Computed values

* monoclinic PdIrCo<sub>4</sub>Pt<sub>2</sub> (P2/m), 1 + 1 superlattice: PBEsol average volume per atom 13 Å³ per atom
* tetragonal Ti<sub>2</sub>TaNbRu<sub>4</sub> (P4/mmm): r²SCAN unit-cell parameter a 4.405 Å, c 6.244 Å, ρ 10.61 g cm⁻³, average distance from each atom to its closest neighbor 2.696 Å, mean bond length at the Ru site for 8-fold coordination 2.699 Å
* Cu4O2SeS (P2), 1 + 1 superlattice: RPBE density of states within about 0.4 eV of the Fermi energy 0.423 states/eV per atom
* Li4Ag2BiSb (P-4m2), 3 + 3 superlattice: r²SCAN average volume per atom 19 Å³ per atom
* Bi<sub>2</sub>Se<sub>2</sub>Te, freestanding sheet: HSE06@PBE ionization energy 6.2 eV
* rhombohedral elemental bismuth: r²SCAN (remark: doubtful: the k-mesh, or the interpolation on it, may be too coarse) density of states within about 0.4 eV of the Fermi energy 0.138 states/eV per atom
* WS<sub>2</sub> (tungsten disulphide), freestanding sheet, two layers, turned 180°, S over W: PBE+D3(BJ) ionization energy 5.3 eV
* wurtzite aluminium antimonide (P6<sub>3</sub>mc): LDA calculated electronic band gap 1.0 eV [experimental value: AlSb (phase not stated): band gap 1.6 eV (indirect, approximate absorption edge, optical absorption)]
* hexagonal BaLaAl<sub>2</sub>Si<sub>2</sub> (P6mm), 1 + 1 superlattice: PET-OMAD-S (machine-learned potential) formation energy from the elements -0.4 eV atom⁻¹
* tetragonal CeLaTa<sub>2</sub>S<sub>2</sub> (P4mm): SevenNet-l3i5 (machine-learned potential) average volume per atom 24 Å³ per atom
* PbGeZn2O4 (P4mm), 2 + 2 superlattice: rev-vdW-DF2 hole effective mass (harmonic mean over directions) 0.859 m0
* InTe (indium(II) telluride), freestanding sheet, two layers, turned 180°, Te over a hollow: LDA adhesion energy between the two layers 0.234 J m-2
* ZnFeCo2 (P4/mmm): SevenNet-0 (machine-learned potential) average volume per atom 12 Å³ per atom
* orthorhombic Cu<sub>2</sub>PdSn (Pmn2<sub>1</sub>): PET-OMat-S (machine-learned potential) Debye temperature from elastic constants 267.7 K
* ZrSSe, freestanding sheet, two layers, turned 180°, S over Zr: optB88-vdW (remark: doubtful) CBM depth below vacuum 5.6 eV
* cubic Co (cobalt metal) (Fm-3m): r²SCAN average volume per atom 11 Å³ per atom [experimental value: volume 11.13 Å³/atom (diffraction)]
* Co2AgZn (C2/m): PBE density of states within about 0.4 eV of the Fermi energy 0.893 states/eV per atom, degree of spin polarisation around E<sub>F</sub> -62.47 %, maximum spin magnetic moment on a single atom 1.612 Bohr magnetons
* Hg2Zn2Se2TeS (P3m1), 1 + 1 superlattice: PET-OMat-S+D3(BJ) (machine-learned potential) average volume per atom 26 Å³ per atom
* SrCaFe2O4 (P4/mmm), 2 + 2 superlattice: PBEsol calculated electronic band gap 0.0 eV
* tetragonal Ag<sub>4</sub>TiSe<sub>4</sub> (I-42m): PET-MAD-S 1.6 (machine-learned potential) modulus of rigidity (Hill average) 11.14 GPa, Young's modulus (Voigt–Reuss–Hill average) 30.81 GPa, C<sub>11</sub> 64.80 GPa, C<sub>12</sub> 35.46 GPa, C<sub>13</sub> 36.14 GPa, C<sub>33</sub> 50.88 GPa
* monoclinic GaAlSb<sub>2</sub> (Cm): PET-MAD-S 1.6 (machine-learned potential) transverse wave speed c<sub>T</sub> in a polycrystalline solid 2.358 km s⁻¹, Debye temperature from elastic constants 253.6 K
* tetragonal TiCo<sub>2</sub>Al (P4/mmm): PBE formation energy from the elements -0.5 eV atom⁻¹ [experimental value: TiCo2Al (Fm-3m): formation enthalpy -0.57 eV/atom (powder, 298 K, high-temperature direct synthesis calorimetry)]
* WSeTe, sheet, two layers, turned 180°, Te over a hollow: HSE06@PBE (remark: doubtful) ionization energy 5.4 eV
* BiSbSeTe<sub>2</sub>, freestanding sheet, two layers, parallel, Te over Te: PBE+D3(BJ) unit-cell parameter a 4.205 Å, average distance from each atom to its closest neighbor 3.005 Å, thickness excluding van der Waals radii 18.11 Å, vertical separation of the two layer centers 10.92 Å
* MgZnSe2 (Pmc21), 1 + 1 superlattice: PBEsol ρ 4.235 g cm⁻³, average distance from each atom to its closest neighbor 2.474 Å, unit-cell parameter a 4.081 Å, unit cell dimension b 7.120 Å, c 6.683 Å, mean bond length at the Zn site for 4-fold coordination 2.455 Å
* hexagonal TaNbCN (P-6m2), 4 + 4 superlattice: MS2 density of states within about 0.4 eV of the Fermi energy 0.457 states/eV per atom
* PbI<sub>2</sub> (lead diiodide), freestanding sheet, two layers, parallel, I over a deeper I: PET-OMAD-S+D3(BJ) (machine-learned potential) adhesion energy between the two layers 0.323 J m-2
* SnSiCS, sheet, two layers, parallel, Sn over Sn: HSE03 calculated minimum direct energy gap 0.500 eV
* monoclinic TiTa<sub>2</sub>VC<sub>2</sub> (Pm): PBEsol (remark: doubtful: it includes the strain energy of another functional's geometry) formation energy from the elements -0.6 eV atom⁻¹
* NiPtAg2Cu4 (P4/mmm), 2 + 2 superlattice: LDA (remark: doubtful: it includes the strain energy of another functional's geometry) formation energy from the elements 0.1 eV atom⁻¹
* GeSb<sub>2</sub>S<sub>4</sub>, freestanding sheet: rev-vdW-DF2 formation energy from the elements -0.3 eV atom⁻¹
* orthorhombic MnFe<sub>3</sub>Ni<sub>3</sub>Co (Amm2), 1 + 1 superlattice: PBEsol ρ 8.499 g cm⁻³, average distance from each atom to its closest neighbor 2.421 Å, unit-cell parameter a 4.107 Å, unit cell dimension b 8.193 Å, c 5.312 Å, mean bond length at the Fe site for 8-fold coordination 2.442 Å